Formula, Symmetry, Theory, Formation energy [eV per atom], measured
CaMg4Zn, Pmma, r2SCAN, -0.10, -
CsAcCoO4, P21/m, r2SCAN+U, -2.12, -
Ir2GeAs, Pmc21, r2SCAN, -0.33, -
Zr2Ni15Zn2, R-3m, r2SCAN, -0.19, -
HfHSBr, R3m, r2SCAN+rVV10, -1.36, -
bismuth tellurobromide, P63mc, r2SCAN+rVV10, -0.55, "BiTeBr (P3m1): formation enthalpy = -127.2 kJ/mol, or -0.4394 eV/atom (298 K, from decomposition vapour pressure data)"
Nb2MoAl, P4/mmm, r2SCAN, -0.19, -
Ag2WSe4, I-42m, r2SCAN+rVV10, -0.23, -
SrNpHfO6, P-31c, r2SCAN+U, -3.36, -
NaAgSbBr6, P312, r2SCAN+rVV10, -0.75, -
Mg8Bi, I4/mmm, r2SCAN, -0.03, -
Cs3Y2NpS6, C2/m, r2SCAN+rVV10, -2.09, -